{"compound": "matlockite-type SrFBr", "space_group": "P4/nmm, tetragonal", "method": "PET-OMAD-S (machine-learned potential)", "cell volume per atom [Å^3/atom]": 21}
{"compound": "rhombohedral B2AsSb", "space_group": "R3m, rhombohedral", "system": "external pressure of 4 GPa", "method": "DFT (LDA)", "cell volume per atom [Å^3/atom]": 15}
{"compound": "tetragonal TiWRuAg", "space_group": "P4mm, tetragonal", "method": "DFT (r2SCAN)", "cell volume per atom [Å^3/atom]": 16}
{"compound": "hexagonal Zn2SSe", "space_group": "P-6m2, hexagonal", "method": "MACE-MPA-0 (machine-learned potential)", "cell volume per atom [Å^3/atom]": 18}
{"compound": "tetragonal Al2GaN3", "space_group": "I4/mmm, tetragonal", "method": "DFT (LDA)", "cell volume per atom [Å^3/atom]": 8}
{"compound": "cubic SrIr2", "space_group": "Fd-3m, cubic", "method": "DFT-PBEsol", "cell volume per atom [Å^3/atom]": 19}
{"compound": "B3 beryllium sulfide", "system": "external pressure of 9 GPa", "method": "PET-OMAD-S (machine-learned potential)", "cell volume per atom [Å^3/atom]": 13}
{"compound": "defect chalcopyrite HgAl2Se4", "space_group": "I-4, tetragonal", "method": "PET-MAD-S 1.6 (machine-learned potential)", "cell volume per atom [Å^3/atom]": 26, "lab value": "volume 24.99 Å³/atom (diffraction)"}
{"compound": "wurtzite zinc oxide", "space_group": "P63mc, hexagonal", "system": "external pressure of 2.5 GPa", "method": "DFT-PBE", "cell volume per atom [Å^3/atom]": 12, "lab value": "ZnO (P63mc) at ambient pressure: volume 11.90 Å³/atom (293 K, diffraction)"}
{"compound": "hexagonal MgZnO2", "space_group": "P-6m2, hexagonal", "method": "DFT-PBEsol", "cell volume per atom [Å^3/atom]": 11}
{"compound": "rhombohedral HgZnSTe", "space_group": "R3m, rhombohedral", "method": "DFT-PBEsol", "cell volume per atom [Å^3/atom]": 27}
{"compound": "rhombohedral rubidium azide (RbN3)", "space_group": "R-3m, rhombohedral", "method": "DFT-PBEsol", "cell volume per atom [Å^3/atom]": 23}
{"compound": "trigonal TaInN2", "space_group": "P3m1, trigonal", "method": "DFT-PBEsol", "cell volume per atom [Å^3/atom]": 18}
{"compound": "cooperite (platinum(II) sulfide)", "method": "DFT-PBEsol", "cell volume per atom [Å^3/atom]": 18, "lab value": "volume 18.36 Å³/atom (diffraction)"}
{"compound": "trigonal InGaAlP3", "space_group": "P3m1, trigonal", "method": "DFT-PBEsol", "cell volume per atom [Å^3/atom]": 22}
{"compound": "delta-Pd2Al3", "space_group": "P-3m1", "method": "DFT-PBE", "cell volume per atom [Å^3/atom]": 16}